At the PBEsol level, half-Heusler titanium nickel stannide shows an arithmetic mean of the Voigt and Reuss shear moduli of 73.94 GPa, a Hill Young's modulus E_H of 188.3 GPa, a single-crystal elastic constant C11 of 244.3 GPa, a single-crystal elastic constant C12 of 85.29 GPa and a single-crystal elastic constant C44 of 70.44 GPa. Measurements on it find a shear modulus of 67.5 GPa (half-Heusler, isotropic polycrystal, printed as c44, RUS) and a Young's modulus of 171.6 GPa.
According to r2SCAN, galena (lead sulphide) (+3% biaxial strain in the (111) plane) has an atomic volume of 27.4 Å^3/atom. Experimentally, unstrained PbS (Fm-3m) has a volume of 25.86 Å³/atom (120 K, diffraction).
At the PW91 level, TiWRuC (space group P6₃mc) shows a theoretical electronic band gap of 0.00 eV.
According to r2SCAN, β-tin germanium (remark: doubtful: it includes the strain energy of another functional's geometry) has a ΔE relative to the 2H diamond structure of 335.4 meV per atom.
According to rev-vdW-DF2, TiVSiGe (space group Cmm2) has a density of states N(E) averaged over approximately E_F ± 0.2 eV of 0.680 states/eV per atom and an average Fermi velocity of 3.008 10⁵ m/s.
At the PBEsol level, tantalum diarsenide (space group I4/mmm) shows an E_form of -0.32 eV atom⁻¹.
According to LDA, delafossite copper(I) gallium oxide has an atomic volume of 10.8 Å^3/atom. Measurements on it find a volume of 11.32 Å³/atom (diffraction).
At the PET-OMAD-S (machine-learned potential) level, gamma-titanium monoaluminide (space group P4/mmm) (at 8 GPa) shows a bulk modulus B of 136 GPa. Measurements on TiAl (γ, P4/mmm) at ambient pressure find a bulk modulus of 111 GPa.
According to PBEsol, AgAl3 (space group P-3m1) has a theoretical electronic band gap of 0.00 eV.
At the PBEsol level, cubic dimagnesium stannide (+2% biaxial strain in the (001) plane) shows an atomic volume of 26.2 Å^3/atom. Experiment gives unstrained Mg2Sn (Fm-3m) a volume of 25.80 Å³/atom (diffraction).
At the r2SCAN level, zinc blende gallium(III) antimonide (+2.25% uniaxial strain along [111]) shows a theoretical minimum direct band gap of 0.206 eV. As measured, unstrained GaSb (F-43m) has a band gap of 0.68 eV (300 K).
According to PET-OMAD-S (machine-learned potential), Li₂MgZnAs₂ (space group P-4m2) has an arithmetic mean of the Voigt and Reuss shear moduli of 37.21 GPa, a Hill Young's modulus E_H of 90.37 GPa, a largest normal-mode wavenumber at the simulation cell's Brillouin-zone center of 400.8 cm^-1, an energy relative to the composition-weighted average of LiZnAs and LiMgAs in their F-43m forms of 15.27 meV per atom, a Poisson's ratio (Hill) of 0.214 and a longitudinal sound speed in the polycrystalline material of 5.150 km s⁻¹.